rhombohedral Cs6OCl4 in R-3c (+2% uniaxial strain along [0001], other dimensions held) was studied in DFT (PBEsol), where its me* equals 0.39 m₀. Within DFT (PBEsol), Hf3ZrO8 in P-42m (+1% biaxial strain in the (001) plane) is found to have a total energy per atom referenced to zero strain of 3.745 meV/atom and a mean biaxial stress (tension positive) of 5.838 GPa. Within PET-OMat-S (machine-learned potential), rutile NbO2 (remark: without LO-TO splitting) is found to have a maximum zone-center phonon frequency (no LO-TO splitting) of 672 1/cm. Within MACE-MPA-0 (machine-learned potential), rhombohedral Mg2HfGeO6 in R3 is found to have an elastic constant C44 of 68.26 GPa, a VRH Poisson's ratio of 0.266, a longitudinal acoustic velocity (polycrystalline average) of 6.412 km s⁻¹, a speed of sound (shear waves, polycrystal) of 3.618 km s⁻¹ and an elastic Debye temperature θD of 540.8 K. Within HSE06@PBE, a two-dimensional crystal of ordered WS0.5Se1.5 (+2% uniaxial strain in its plane, at right angles to a shortest lattice vector) is found to have a calculated minimum direct energy gap of 1.978 eV. orthorhombic Au2IrV2C5 in Imm2 was studied in DFT (PBE), where its maximum site-projected spin moment equals 0.000 Bohr magnetons. Within DFT (PBE), trigonal Lu2ScIn9 in P-3m1 is found to have a lattice constant a of 6.474 Å, a c of 8.000 Å, a theoretical density of 8.167 g/cm^3 and a mean nearest-neighbour distance of 3.225 Å. Within r2SCAN meta-GGA, HfGeO4 in I41/a (at 20 GPa) is found to have a me* of 0.84 m₀. trigonal AlB5N4P2 in P3m1 (at 1 GPa) was studied in DFT-LDA, where its calculated energy gap equals 0.00 eV. Within AM05, diamond-cubic Ge in Fd-3m is found to have an atomic volume of 23.2 Å³/atom. Experimentally, Ge (Fd-3m) has a volume of 22.64 Å³/atom (298 K, diffraction). cubic WFe2Al in Fm-3m was studied in DFT (PBE) (remark: not the ground state), where its min. optical phonon freq. at Γ (imag. as negative) equals 181.4 1/cm. Within DFT-LDA, orthorhombic Ta2ZnSn in Pmmm (+0.8% biaxial strain in the (001) plane) (remark: doubtful) is found to have a mean carrier speed at the Fermi energy of 4.347 10⁵ m/s. MgS in P63mc was studied in r2SCAN meta-GGA, where its min. optical phonon freq. at Γ (imag. as negative) equals 66.12 1/cm. Within HSE06 hybrid DFT, monoclinic BiSbSe2I2 in P21/m is found to have a calculated minimum direct energy gap of 1.996 eV. Within DFT (PBEsol), trigonal MnNbAs2 in P-3m1 is found to have a magnetic moment of 0.53 μB/atom. Within DFT (PBEsol), cubic Na3YBr6 in Fm-3m (at 6 GPa) is found to have an atomic volume of 27.9 Å³/atom. rhombohedral ordered InGa0.5Al0.5O3 in R3 (+2.4% biaxial strain in the (0001) plane, other dimensions held) was studied in HSE06@PBE, where its calculated minimum direct energy gap equals 3.498 eV. zinc-blende GaP in F-43m was studied in GW (G₀W₀@PBE), where its calculated energy gap equals 2.25 eV. As measured, GaP (F-43m) has a band gap of 2.24 eV (300 K). cubic LaOF in F-43m was studied in DFT (PBEsol) (remark: doubtful: it includes the strain energy of another functional's geometry), where its energy relative to the R-3m phase equals 50.67 meV/atom. Within DFT (PBE), Ti2Co3Al3 in P-4m2 (+0.75% biaxial strain in the (001) plane) is found to have a N(E) within ~0.2 eV of EF of 1.000 states/eV per atom, a total energy per atom referenced to zero strain of 0.808 meV/atom and a mean biaxial stress (tension positive) of 1.362 GPa. Within r2SCAN meta-GGA, Cu3Au-type PaIr3 (-1.2% biaxial strain in the (001) plane) (remark: without LO-TO splitting) is found to have a maximum zone-center phonon frequency (no LO-TO splitting) of 175 1/cm. Within MACE-MPA-0 (machine-learned potential), eta-AuSn4 in Ccce (+1% biaxial strain in the (001) plane) is found to have a total energy per atom referenced to zero strain of 1.099 meV/atom and a mean biaxial stress (tension positive) of 0.659 GPa. Within DFT (PBEsol), orthorhombic ordered Sn0.25Ge0.5Si0.25O2 in Cmmm is found to have a longest Si bond length in the first coordination shell of 1.885 Å. Within mBJ, GaAlAs2 in P3m1 (-1% biaxial strain in the (0001) plane) is found to have a calculated energy gap of 1.68 eV. rhombohedral TiCrI6 in R3 was studied in DFT (PBEsol), where its magnetic moment equals 0.50 μB/atom. rhombohedral CdPtF6 in R-3 was studied in DFT (PBE) (remark: without LO-TO splitting), where its maximum zone-center phonon frequency (no LO-TO splitting) equals 576 1/cm. Within r2SCAN meta-GGA, trigonal TiSi2C3 in P3m1 (at 20 GPa) is found to have a N(E) within ~0.2 eV of EF of 0.275 states/eV per atom. Within LAK, orthorhombic Mn2FePt3 in Pmmm (remark: not the ground state) is found to have a magnetic moment of 2.06 μB/atom. BeAu4O6 in R-3m was studied in MACE-MPA-0 (machine-learned potential), where its atomic volume equals 15.1 Å³/atom. Sb2S3 in R-3m (-1% biaxial strain in the (0001) plane) was studied in PBE+D3(BJ) (remark: doubtful: the gap is so narrow that the bands may be inverted), where its me* equals 0.18 m₀. Within DFT (PBE), trigonal Ge2SbAuTe5 in P3m1 (+1% biaxial strain in the (0001) plane) is found to have a lattice constant a of 4.293 Å, a c of 15.91 Å, a theoretical density of 7.207 g/cm^3, a mean nearest-neighbour distance of 2.957 Å, a distance from gold to the closest atom in its first coordination shell of 2.826 Å and a longest Au bond length in the first coordination shell of 2.988 Å. Within r2SCAN meta-GGA, orthorhombic SnO2 in Fddd is found to have a calculated minimum direct energy gap of 2.697 eV. Measurements on SnO2 (P42/mnm) find a band gap of 3.6 eV (bulk).